HSE run on hexagonal perovskite Ba5Ta4O15 finished: V/N = 14.3 Å³/atom; vs measured: volume 14.29 Å³/atom (298 K, diffraction)
GGA-PBEsol run on Ti2W in P-3m1 finished: V/N = 15.9 Å³/atom
r²SCAN run on K3GeO3(NH2) in P-1 finished: V/N = 14.8 Å³/atom
r2SCAN+rVV10 run on NaAlI4 in Pnma finished: V/N = 39.6 Å³/atom; vs measured: volume 41.29 Å³/atom (diffraction)
r2SCAN+rVV10 run on In4GeSb4 in I4/m finished: V/N = 31.2 Å³/atom
r²SCAN run on Bi4Ge3O12 in I-43d finished: V/N = 15.4 Å³/atom; vs measured: volume 15.22 Å³/atom (diffraction)
r²SCAN run on Zr4V4Ni3Ru in Pm finished: V/N = 15.6 Å³/atom
r²SCAN run on MgTe2O5 in Pbcn finished: V/N = 14.6 Å³/atom; vs measured: volume 14.44 Å³/atom (295 K, diffraction)
r²SCAN run on TiVMo2 in Fm-3m finished: V/N = 14.9 Å³/atom
r²SCAN run on DyS in P63/mmc finished: V/N = 21.0 Å³/atom
r²SCAN run on TaPd7 in C2/m finished: V/N = 15.1 Å³/atom
r²SCAN run on SrCa3Pt in Cmmm finished: V/N = 35.3 Å³/atom
r²SCAN run on CeB2C2 in P4/mbm finished: V/N = 11.1 Å³/atom; vs measured: volume 11.22 Å³/atom (diffraction)
r2SCAN+rVV10 run on Cu2MoO4 in Fddd finished: V/N = 13.9 Å³/atom
r²SCAN run on SrCa4Au2O8 in I4/mmm finished: V/N = 13.6 Å³/atom
rev-vdW-DF2 run on TiTe3 in P21/m finished: V/N = 26.9 Å³/atom
r²SCAN run on Cu7Mn11O24 in P1 finished: V/N = 10.2 Å³/atom
r²SCAN run on Gd4PdO7 in P-1 finished: V/N = 13.9 Å³/atom
r²SCAN run on GdBrF2 in R-3m finished: V/N = 18.8 Å³/atom
r2SCAN+rVV10 run on ordered Cd0.2Zn0.8Te in P3m1 finished: V/N = 29.4 Å³/atom
r²SCAN run on Zr3BiN in Cmcm finished: V/N = 19.0 Å³/atom
r²SCAN run on Dy2MgSe4 in Fd-3m finished: V/N = 27.9 Å³/atom
r²SCAN run on MnIr3 in P63/mmc finished: V/N = 13.9 Å³/atom
HSE run on Cu2Al2Te3Se in C2 finished: V/N = 26.1 Å³/atom
HSE run on AgZn2GaSe4 in I-42m finished: V/N = 24.1 Å³/atom
r²SCAN run on Sc5Ir3 in P63/mcm finished: V/N = 19.1 Å³/atom
r²SCAN run on Sc5SbTe5 in Cm finished: V/N = 27.9 Å³/atom
r²SCAN run on Ag16Cu8OsO4(PO4)7 in P1 finished: V/N = 12.9 Å³/atom
r²SCAN run on HfTaN3 in Pnma finished: V/N = 10.5 Å³/atom
r2SCAN+rVV10 run on CdGa4As4Se in R3m finished: V/N = 23.5 Å³/atom
r²SCAN run on Hf36MoSn18P17 in P-3m1 finished: V/N = 20.6 Å³/atom
r2SCAN+rVV10 run on Bi2S3 in R-3m finished: V/N = 26.2 Å³/atom; vs measured: Bi2S3 (Pnma): volume 25.35 Å³/atom (diffraction)